MgCd3O4 (space group P3m1), uniaxial [0001] strain of -1% by AM05 => energy difference ΔE with respect to the unstrained lattice 0.363 meV per atom, uniaxial stress σ (positive in tension) -0.683 GPa
Ta2VNbO10 (space group Amm2), at 10 GPa by DFT (PBE) (remark: doubtful) => directionally averaged hole effective mass (harmonic mean) 1.388 mₑ
Pt by DFT (PBE) => second-order elastic constant C44 65.86 GPa, νH 0.396, longitudinal acoustic velocity (polycrystalline average) 3.956 km s⁻¹, shear sound speed (polycrystalline) 1.643 km s⁻¹, θD from elastic constants 221.4 K; vs expt.: C44 76.5 GPa (single crystal, 300 K), Poisson's ratio 0.39 (298 K, annealed), longitudinal speed of sound 3.96 km/s (298 K), transverse speed of sound 1730 m/s (293 K), Debye temperature 234 K (bulk value, not surface)
A15 V3Ga, uniaxial [001] strain of +2.25% by DFT-LDA => density of states within about 0.2 eV of the Fermi energy 1.862 states/eV per atom
MoSSe, isolated sheet, isotropic in-plane strain of +2% by DFT (r2SCAN) (remark: doubtful) => valence band maximum below the vacuum level 5.34 eV
β-tridymite SiO2 (space group P6_3/mmc), under +1.5% shear between [1-100] and [11-20] by DFT (PBEsol) (remark: doubtful) => directionally averaged hole effective mass (harmonic mean) 1.461 mₑ
Sr2TiRuO6 (space group P4/mmm), using the Sr2HfRuO6 cell parameters by DFT (PBE) => density of states within about 0.2 eV of the Fermi energy 0.260 states/eV per atom, spin polarisation near the Fermi level -53.10 %, largest local magnetic moment (spin contribution) 1.372 μ_B
CoAl (space group R-3m), C2/m ordered phase by DFT (PBE) => net magnetization 0.36 μB/atom
PbGe2SiS5 (space group Cm) by DFT (PBE) => ρ 4.341 g/cm3, mean NN distance 2.365 Å, length of lattice vector a 11.97 Å, cell parameter along the b axis 5.431 Å, c-axis length 8.679 Å, lattice parameter β (conventional cell) 132.9 degrees
Pt3CoSi4 (space group Pm) by DFT (PBE) => volume per atom 14.4 Å³/atom
Sr2MnFeO6 (space group P4/mmm), -1.6% (100) biaxial strain by PW91 => net magnetization 0.69 μB/atom
TiPbCSn (space group P3m1) by DFT (r2SCAN) => density of states within about 0.2 eV of the Fermi energy 0.533 states/eV per atom, spin polarisation near the Fermi level 45.64 %, largest local magnetic moment (spin contribution) 1.649 μ_B
AlB2-type VB2 (space group P6/mmm), -0.8% uniaxial strain along [1-100] by DFT (PBEsol) (remark: without LO-TO splitting) => highest optical phonon frequency at Γ 960 cm⁻¹
Al5B2P7 (space group Imm2), +3% (001) biaxial strain by mBJ => calculated Eg (direct) 1.643 eV
NbMoN2 (space group Imm2) by MACE-MPA-0 (machine-learned potential) => wavenumber of the lowest-lying optical phonon at the Brillouin zone centre (negative if imaginary) 153.3 cm⁻¹
CuMnO2 (space group P-1), +3% (001) biaxial strain by DFT (PBEsol) => largest local magnetic moment (spin contribution) 3.526 μ_B, energy difference ΔE with respect to the unstrained lattice 10.13 meV per atom, average in-plane normal stress (+ tensile, − compressive) 4.949 GPa; vs expt.: unstrained CuMnO2 (triclinic, magnetically ordered, P-1): ordered moment 3.05 μB (powder, for Mn, earlier neutron diffraction)
Ba2ZrPbO6 (space group P4/mmm), -1.2% (001) biaxial strain by DFT (PBEsol) => calculated band gap Eg 0.56 eV
Mo3ReS8 (space group P-6m2), uniaxial [1-100] strain of -1.5% by PBE+D3(BJ) => density of states within about 0.4 eV of the Fermi energy 0.246 states/eV per atom, energy difference ΔE with respect to the unstrained lattice 2.206 meV per atom, uniaxial stress σ (positive in tension) -2.809 GPa
HfZn3 (space group Pm-3m) by PET-OMAD-S (machine-learned potential) => longitudinal acoustic velocity (polycrystalline average) 3.816 km s⁻¹, shear sound speed (polycrystalline) 2.281 km s⁻¹, θD from elastic constants 299.2 K
ZrS2, sheet, +4.8% uniaxial strain in its plane, at right angles to a shortest lattice vector, other dimensions held by HSE06@PBE => calculated band gap Eg 2.22 eV
SnSi6C7 (space group R3m), uniaxial [11-20] strain of +1.5% by GFN1-xTB (tight binding) => directionally averaged hole effective mass (harmonic mean) 1.703 mₑ
Na2MgZnAs2 (space group P-4m2) by DFT-LDA => volume per atom 20.2 Å³/atom
SrAl2HfO6 (space group P4/mmm) by DFT (PBE) => ρ 6.758 g/cm3, mean NN distance 1.991 Å, length of lattice vector a 3.709 Å, c-axis length 7.433 Å, average of the 12 shortest interatomic distances from the Hf site 2.510 Å
Pt2S2SeTe (space group C2/m), uniaxial [010] strain of -0.5% by r2SCAN+D3(BJ) => length of lattice vector a 12.63 Å, cell parameter along the b axis 3.677 Å, c-axis length 12.76 Å, ρ 8.374 g/cm3, mean NN distance 2.449 Å, minimum distance from Te to its nearest neighbors 2.622 Å
AgCu3As4S4 (space group Pm) by PET-OMat-S (machine-learned potential) => volume per atom 20.7 Å³/atom
SnCdO2 (space group P4mm), using the SnZnO2 cell parameters by PBE+D3(BJ) => directionally averaged hole effective mass (harmonic mean) 0.678 mₑ
HfVSe4, isolated sheet by DFT (PBE) => net magnetization 0.00 μB/atom
wurtzite CdO, +2% (11-20) biaxial strain by PET-OMat-S (machine-learned potential) => energy difference ΔE with respect to the unstrained lattice 4.254 meV per atom, average in-plane normal stress (+ tensile, − compressive) 1.974 GPa
In3SbP2 (space group I-4m2), -1% (110) biaxial strain by DFT (PBE) (remark: without LO-TO splitting) => highest optical phonon frequency at Γ 287 cm⁻¹; vs expt.: In3SbP2 (alloy, F-43m): highest zone-centre phonon 295 cm⁻¹ (film, room-temperature Raman scattering)
Mo2SSe3 (space group P3m1), +0.75% (0001) biaxial strain by PBE+D3(BJ) => wavenumber of the lowest-lying optical phonon at the Brillouin zone centre (negative if imaginary) 30.36 cm⁻¹
ZrTi3O8 (space group Cm), -1.5% biaxial strain in the (010) plane by vdW-DF-C09 => conduction-band effective mass 0.62 mₑ
wurtzite CdS, 2 GPa by DFT (PBE) => volume per atom 25.2 Å³/atom; vs expt.: CdS (P63mc) at ambient pressure: volume 25.12 Å³/atom (diffraction)